First-principles data

SnSc2Te4 in No. 166 was studied in HSE06, where its calculated smallest direct gap equals 1.343 eV.
A sheet of Bi4S3Te3 (+0.8% biaxial strain in its plane) was studied in GLLB-SC, where its calculated smallest direct gap equals 1.356 eV.
Within revPBE+D3(BJ), silicon disulfide in No. 14 is found to have a calculated smallest direct gap of 2.718 eV.
SnGeSi2O8 in Pm was studied in PBE, where its calculated smallest direct gap equals 2.369 eV.
Ca3H2I4 in I4/mmm (at 6 GPa) was studied in rVV10, where its calculated smallest direct gap equals 1.839 eV.
Within HSE06@PBE, tantalum pentoxide in No. 65 is found to have a calculated smallest direct gap of 4.520 eV. In the lab, Ta2O5 (Amm2) shows a band gap of 4.0 eV (powder, diffuse reflectance).
aluminum nitride in No. 225 (+2.4% shear strain between [001] and [110]) was studied in GW (G₀W₀@PBE), where its calculated smallest direct gap equals 6.963 eV. In the lab, AlN (F-43m) shows a smallest direct gap of 5.93 eV (film, spectroscopic ellipsometry).
Within vdW-DF-cx, a 2D sheet of germanium disulfide (+3% uniaxial strain in its plane, at right angles to a shortest lattice vector, other dimensions held) is found to have a calculated smallest direct gap of 1.374 eV.
Within GW (G₀W₀@PBEsol), sulfur in No. 152 (+1.5% biaxial strain in the (0001) plane) is found to have a calculated smallest direct gap of 3.450 eV.
Within LDA+SOC, ScGe2SbS5 in No. 156 is found to have a calculated smallest direct gap of 0.591 eV.
Cs3P in No. 225 (at 2 GPa) was studied in PBE, where its calculated smallest direct gap equals 1.247 eV.
Within HSE06, ordered BaZr0.5Ti0.5O3 in No. 225 (-1.6% biaxial strain in the (110) plane) is found to have a calculated smallest direct gap of 3.883 eV.
ordered Mg0.75Zn0.25Te in No. 65 (+3% uniaxial strain along [001], other dimensions held) was studied in r2SCAN, where its calculated smallest direct gap equals 0.630 eV.
Cs2CdF2Cl2 in No. 123 was studied in PBE0, where its calculated smallest direct gap equals 5.970 eV.
Within HSE06, ZrPtGe in No. 216 is found to have a calculated smallest direct gap of 2.424 eV.
Within r2SCAN, Tl2SeBr6 in Fm-3m (on the lattice of K2SeBr6) is found to have a calculated smallest direct gap of 2.192 eV.